Calculated properties

With r²SCAN, we obtain for rhombohedral titanium trifluoride a lattice parameter along the a axis of 5.428 Å and a length of lattice vector c of 13.531 Å. Experimentally, it has a = 5.44, c = 13.61 Å (VF3 type).

Calculations on L12 trinickel silicide with optB86b-vdW yield a shear modulus (isotropic average) of 107 GPa, a polycrystalline Young's modulus E of 277 GPa, a Poisson coefficient ν in the isotropic approximation of 0.291, a second-order elastic constant C11 of 322 GPa, a second-order elastic constant C12 of 170 GPa and a second-order elastic constant C13 of 170 GPa. Experimentally, it has a Young's modulus of 139.3 GPa.

With HSE06+D3, we obtain for Zn3As2 (zinc arsenide) (P4_2/nmc) a calculated minimum direct band gap of 0.61 eV. Experimentally, Zn3As2 (I41/acd) has a band gap of 1.0 eV.

With B3LYP, we obtain for Be2C (Fm-3m) a lattice parameter along the a axis of 4.318 Å. When it is measured, a = 4.342 Å (fluorite type).